Computed values

- trigonal BeZnS$_{2}$ (P3m1), -3% uniaxial strain along [1-100]: WC volume 16.5 Å³/atom
- CoPd3 (P4/mmm), +2% biaxial strain in the (001) plane: CHGNet 0.3.0 (machine-learned potential) volume 14.4 Å³/atom
- tetragonal Ga$_{3}$BAs$_{4}$ (P$\bar{4}$m2): GFN1-xTB (tight binding) volume 21.0 Å³/atom
- tetragonal V$_{2}$Co$_{3}$ (I4/mmm), at 8 GPa: SevenNet-l3i5 (machine-learned potential) volume 11.1 Å³/atom
- orthorhombic SnSiGe$_{2}$ (Pmm2), -2.4% uniaxial strain along [100]: GFN1-xTB (tight binding) volume 25.3 Å³/atom
- monoclinic Cd$_{2}$Zn$_{2}$Se$_{3}$Te (C2): vdW-DF volume 30.0 Å³/atom
- A15 Mo3Ge (Pm-3n): sX-LDA volume 14.7 Å³/atom
- hexagonal CdHgO$_{2}$ (P6$_{3}$/mmc): DFT (r2SCAN) volume 16.4 Å³/atom; vs lab value: CdHgO2 (C2/m): volume = 15.04 Å³/atom (diffraction)
- tetragonal InHCl (I4/mmm): PET-OMAD-S (machine-learned potential) (remark: doubtful: it relaxed to a cell whose proportions differ from the given one's by over 8%) volume 25.0 Å³/atom
- NbCr2C2 (R-3m), +0.75% uniaxial strain along [1-100]: DFT (PBEsol) volume 10.3 Å³/atom
- tetragonal Rb$_{4}$SSe (P4/mmm): hybrid DFT (HSE06) volume 41.5 Å³/atom
- tetragonal AgCr$_{2}$BiCl$_{8}$ (I422): hybrid DFT (HSE06) (remark: not the ground state) volume 24.0 Å³/atom